Computed values

Task: estimate the HSE06@PBE result for HgZn$_{2}$S$_{3}$ [P3m1].
Answer: theoretical widest DOS gap near the Fermi level E$_{F}$ 1.316 eV and theoretical E$_{gap}$ (HOMO-LUMO) 1.316 eV

Q: What does PBEsol give for the (11$\bar{2}$0) ferroelectric LiTaO$_{3}$ surface [R3c] (t$_{film}$ = 7.7 Å)?
A: The average nearest-neighbor distance is 1.899 Å, the z$_{max}$ − z$_{min}$ of the slab's atomic positions is 7.650 Å and the min. internuclear distance is 1.786 Å.

Task: estimate the GFN1-xTB (tight binding) result for Si.
Answer: volume per atom 22.0 Å³ per atom
Measurements on it find a volume of 20.02 Å³/atom (300 K, diffraction).

Q: What does HSE06 give for the (10-10) surface of SnSi5C6 [P31m] (14.3 Å film)?
A: The ionization potential (IP) is 6.39 eV.

Q: What does PBEsol0 give for Zn on the Al site in AlCl3 [C2/m, no. 12] (-1.5% equibiaxial strain parallel to (001), Zn doping level 25%)?
A: The total magnetization of the cell is 1 Bohr magnetons and the largest local spin magnetic moment μ$_{spin}$ is 0.147 Bohr magnetons.

Task: estimate the PBE result for the (11$\bar{2}$0) Sc$_{2}$CSe surface [R$\bar{3}$m] (t$_{film}$ = 3.5 Å).
Answer: average nearest-neighbor distance 2.219 Å, z$_{max}$ − z$_{min}$ of the slab's atomic positions 2.628 Å and min. internuclear distance 2.066 Å

Task: estimate the PBE result for Sn2Ge3Si3 [P3m1].
Answer: ΔE$_{f}$ 0.10 eV/atom

Q: What does PBE+D3(BJ) give for a neutral Zn vacancy (V$_{\mathrm{Zn}}$) in wurtzite ZnTe (36-atom simulation cell, +1% equibiaxial strain parallel to (0001)) (remark: doubtful)?
A: The total magnetization of the cell is 0.481 Bohr magnetons and the largest local spin magnetic moment μ$_{spin}$ is 0.080 Bohr magnetons.

Task: estimate the PBEsol result for the (0 1 0) GeSiO$_{4}$ surface [Cmmm] (t$_{film}$ = 9.2 Å).
Answer: average nearest-neighbor distance 1.808 Å, z$_{max}$ − z$_{min}$ of the slab's atomic positions 8.457 Å and min. internuclear distance 1.713 Å

Task: estimate the PBE+D3 result for the (0 1 0) SiO$_{2}$ surface [Cc] (t$_{film}$ = 13.1 Å) (remark: doubtful: it includes the strain energy of another functional's geometry).
Answer: surface energy γ 1.88 J m⁻²
As measured, SiO2 (phase not stated) has a mean surface energy of 0.287 J/m².

Q: What does PBEsol give for a neutral Ta vacancy (V$_{\mathrm{Ta}}$) in Ta$_{6}$CN$_{2}$ [P$\bar{3}$1m] (27-atom host supercell)?
A: The near-Fermi-level density of states (DOS, window half-width ≈ 0.4 eV) is 0.373 states/eV per atom.

Task: estimate the WC result for a neutral Ba vacancy (V$_{\mathrm{Ba}}$) in Ba$_{2}$ZrTiO$_{6}$ [Fm$\bar{3}$m] (40-atom host supercell) (remark: doubtful: the moment doesn't fit the electron count, so bands are partly filled on this k-mesh).
Answer: theoretical widest DOS gap near the Fermi level E$_{F}$ 2.451 eV and theoretical E$_{gap}$ (HOMO-LUMO) 0.000 eV
In the lab, undoped Ba2ZrTiO6 (alloy, Pm-3m) shows a band gap of 3.3 eV (diffuse reflectance).

Task: estimate the PBE+D3 result for the (11$\bar{2}$0) NaLaOSe surface [R3m] (t$_{film}$ = 12.0 Å) (remark: doubtful: it includes the strain energy of another functional's geometry).
Answer: surface energy γ 0.74 J m⁻²

Q: What does LDA give for a sheet of WSSe [Cm] (2L)?
A: The theoretical band gap is 1.29 eV.
Measurements on WSSe (P3m1) find an optical gap of 1.89 eV (film, 1 layer, 4 K, reflectance contrast and photoluminescence).

Q: What does LDA give for zinc-blende SnSi?
A: The volume per atom is 26.7 Å³ per atom.

Task: estimate the PBE result for Au3Cd [Pm-3m] (remark: doubtful).
Answer: near-Fermi-level density of states (DOS, window half-width ≈ 0.4 eV) 0.328 states/eV per atom